{"formula": "Ru3Cu2Al5", "sg": "P4/mmm", "xc": "optB88-vdW", "volume [Å³/atom]": 13.5}
{"formula": "Ru3CdAl4", "sg": "Pmmm", "xc": "r²SCAN", "calculated band gap [eV]": 0.00}
{"formula": "CuSnSb", "sg": "F-43m", "xc": "GGA-PBEsol", "volume [Å³/atom]": 22.5}
{"formula": "2H-MoTe2", "sg": "P63/mmc", "case": "-0.5% uniaxial strain along [11-20]", "xc": "PBEsol+DMFT", "calculated band gap [eV]": 0.78, "experiment": "unstrained MoTe2 (P63/mmc): band gap = 0.94 eV (room-temperature photoluminescence)"}
{"formula": "Pd4Mg3In5", "sg": "P-43m", "xc": "PET-OMat-S (machine-learned potential)", "bulk modulus [GPa]": 66}
{"formula": "Ca2PF", "sg": "Pmmn", "xc": "evGW0@r²SCAN", "calculated band gap [eV]": 2.64}
{"formula": "Nb5Ag", "sg": "Cmmm", "xc": "HSE", "density of states within about 0.2 eV of the Fermi level [states/eV per atom]": 0.726}
{"formula": "La2Pt2IBr", "sg": "C2/m", "xc": "PET-OMat-S+D3(BJ) (machine-learned potential)", "formation energy [eV/atom]": -1.47}
{"formula": "Ca3FeCu2O6", "sg": "C2/m", "xc": "LDA", "net magnetic moment [μB/atom]": 0.28}
{"formula": "Hf3CN2", "sg": "I4/mmm", "xc": "r²SCAN", "lattice constant a [Å]": 3.220, "lattice constant c [Å]": 13.77, "density [g/cm³]": 13.39, "mean distance to the nearest neighbour [Å]": 2.261}
{"formula": "MgCd2Zn3S6", "sg": "Cm", "xc": "GGA-PBEsol", "remark": "without LO-TO splitting", "highest zone-center phonon frequency [cm-1]": 373}
{"formula": "Cs3RbTe2", "sg": "P-4m2", "case": "-0.75% equibiaxial strain in (001)", "xc": "LDA", "volume [Å³/atom]": 51.8}
{"formula": "Ag2Sn", "sg": "Cmcm", "xc": "r²SCAN", "density of states within about 0.2 eV of the Fermi level [states/eV per atom]": 0.242, "Drude plasma energy (mean over directions) [eV]": 6.310, "resistivity times mean free path, ρλ (mean over directions) [10⁻¹⁶ Ω m²]": 14.21}
{"formula": "MgBe3Se3Te", "sg": "Pmm2", "xc": "HSE", "calculated band gap [eV]": 2.93}
{"formula": "Ga4Pb", "sg": "I4/m", "case": "fixed Al4Pb cell", "xc": "GGA-PBEsol", "remark": "without LO-TO splitting", "highest zone-center phonon frequency [cm-1]": 146}
{"formula": "Sn3STe2Se3", "sg": "P1", "xc": "HSE06+D3(BJ)", "volume [Å³/atom]": 26.1}